First-principles data

At the MACE-MPA-0 (machine-learned potential) level, rhombohedral ordered Ta1.5Nb1.5Si [R32, rhombohedral] (remark: without LO-TO splitting) shows a highest zone-center phonon of 268 cm⁻¹.

At the PBE level, tetragonal Sc-Co-Ga compound Sc2CoGa8 [P4/mmm, tetragonal] shows a largest spin moment on one atom of 0.000 μB.

According to B3LYP, half-Heusler PtZrGe (using the TiPtGe cell parameters) has a calculated smallest direct gap of 3.077 eV.

At the PBE level, tetragonal Er-Ni-Ga compound Er2NiGa12 [P4/nbm, tetragonal] shows a formation energy of -0.34 eV per atom.

According to PBEsol, trigonal Mo3Ta3C4Si2 [P-3m1, trigonal] has a density of states within about 0.4 eV of the Fermi level of 0.542 states/eV per atom.

According to PET-OMat-S (machine-learned potential), monoclinic Ti3WSi2Ge2 [Pm, monoclinic] has a bulk modulus of 145 GPa.

According to SevenNet-0 (machine-learned potential), tetragonal Ba2TiNbO6 (barium titanium niobium oxide) [P4/mmm, tetragonal] has a lowest optical phonon at the zone centre (negative if imaginary) of -139.4 cm⁻¹.

According to PBE, monoclinic Bi2Se3O10 [C2/c, monoclinic] has a shortest distance from Bi to its first shell of neighbours of 2.238 Å and a longest distance from Bi to its first shell of neighbours of 2.301 Å.

According to PBE, orthorhombic TiV2NbO8 (titanium vanadium niobium oxide) [Pmmm, orthorhombic] (uniaxial strain ∥ [100]: +0.8%) has a longest distance from O to its first shell of neighbours of 1.995 Å and a mean transverse strain of -0.258 %.

According to PBE, monoclinic Ba2LaNbO6 (barium lanthanum niobium oxide) [C2/m, monoclinic] has a volume of 16.5 Å³ per atom. Experimentally, it has a volume of 16.10 Å³/atom (diffraction).

According to MACE-MPA-0 (machine-learned potential), RuFeAl2 [P4/mmm] (at 6 GPa) has a volume of 12.3 Å³ per atom.

At the r2SCAN level, SnO2 [P42/nmc] shows a density of 7.318 g/cm³, a mean distance to the nearest neighbour of 2.018 Å, a lattice constant a of 3.549 Å, a lattice constant c of 5.429 Å and a mean distance from the Sn site to its 4 nearest neighbours of 2.018 Å. In experiments on SnO2 (cassiterite, tetragonal, P42/mnm), the density is 6.992 g/cm³ (X-ray).

According to PBEsol, tetragonal ordered Ta0.5Nb0.5Ru [P4/mmm, tetragonal] ((001) biaxial strain, ε = +1.6%) (remark: doubtful) has an energy relative to the unstrained cell of 7.416 meV/atom.

According to Stillinger-Weber (force field), CdHgZnSe3 [P3m1] has a lowest optical phonon at the zone centre (negative if imaginary) of 43.34 cm⁻¹.

At the PBEsol level, tetragonal CaH2GeO4 [I-42d, tetragonal] (at p = 6 GPa) shows a volume of 9.6 Å³ per atom.

At the MACE-MPA-0 (machine-learned potential) level, hexagonal vanadium disilicide shows a volume of 12.6 Å³ per atom. Experiment gives it a volume of 12.82 Å³/atom (diffraction).

At the LDA level, hexagonal WPBr [P-6m2, hexagonal] (remark: doubtful: it includes the strain energy of another functional's geometry) shows a formation energy of -0.06 eV per atom.

At the r2SCAN+rVV10 level, trigonal Re4S2Se3Te3 [P3m1, trigonal] shows a calculated band gap of 0.00 eV.

At the r2SCAN level, orthorhombic Cd4Se2STe [Pmm2, orthorhombic] (uniaxial strain ∥ [100]: -1.5%) shows a longest distance from Se to its first shell of neighbours of 2.673 Å and a mean transverse strain of 0.531 %.

At the SCAN level, rhombohedral NaCrSe2 (sodium chromium selenide) [R-3m, rhombohedral] shows a magnetic moment of 0.75 μB per atom. Experiment gives it a saturation moment per atom of 0.75 μB (single crystal, in a saturating field, 2 K, SQUID magnetometry).

At the WC level, orthorhombic ordered Sn0.25Si0.75O2 [Fmm2, orthorhombic] (at p = 4 GPa) shows an electron effective mass of 6.75 electron masses.

According to PET-OMat-S (machine-learned potential), rhombohedral NaAsSe2 [R-3m, rhombohedral] has an elastic constant C44 of 21.47 GPa, a Poisson's ratio (Hill average) of 0.252, a longitudinal speed of sound in a polycrystal of 3.979 km/s, a transverse speed of sound in a polycrystal of 2.292 km/s and an elastic Debye temperature of 263.8 K.

According to LDA, rhombohedral ordered Ge0.2Si0.8C [R3m, rhombohedral] has a formation energy of 0.50 eV per atom.

At the PET-OMAD-S (machine-learned potential) level, Ag5CuSn2 [Pmm2] (-2% biaxial strain in the (100) plane) shows an energy relative to the unstrained cell of 5.256 meV/atom and a mean in-plane stress, positive in tension of -2.692 GPa.